{"formula": "ordered Mg0.5Zn0.5RuSi", "sg": "P-4m2, #115", "xc": "DFT-r2SCAN", "V/N [Å³/atom]": 13.3}
{"formula": "BaNiO3", "sg": "R32, #155", "measured": "BaNiO3 (P63mc): volume 13.20 Å³/atom (diffraction)", "xc": "r2SCAN+U", "V/N [Å³/atom]": 12.9}
{"formula": "Ca2P2O7", "sg": "C2/c, #15", "measured": "Ca2P2O7 (P41): volume 12.27 Å³/atom (diffraction)", "xc": "r2SCAN+rVV10", "V/N [Å³/atom]": 12.8}
{"formula": "LaRhGe2", "sg": "Cmcm", "xc": "DFT-r2SCAN", "V/N [Å³/atom]": 20.7}
{"formula": "CuMgBeAlS4", "sg": "Pc", "xc": "DFT-r2SCAN", "V/N [Å³/atom]": 18.3}
{"formula": "Li3Nb4O12", "sg": "P1", "xc": "r2SCAN+rVV10", "V/N [Å³/atom]": 11.2}
{"formula": "In4SbAs3", "sg": "P-43m", "xc": "r2SCAN+rVV10", "V/N [Å³/atom]": 29.7}
{"formula": "Sr2Zn3O5", "sg": "Immm, #71", "xc": "DFT-r2SCAN", "V/N [Å³/atom]": 12.9}
{"formula": "Sn4SbTe2", "sg": "R-3m", "xc": "DFT-r2SCAN", "V/N [Å³/atom]": 33.2}
{"formula": "RbBa3Ir6O19", "sg": "P21, #4", "xc": "DFT-r2SCAN", "V/N [Å³/atom]": 14.6}
{"formula": "SrZrTiTaN4", "sg": "R3m, #160", "xc": "DFT-r2SCAN", "V/N [Å³/atom]": 12.0}
{"formula": "Mg7SnTe8", "sg": "F-43m, #216", "xc": "DFT-r2SCAN", "V/N [Å³/atom]": 35.2}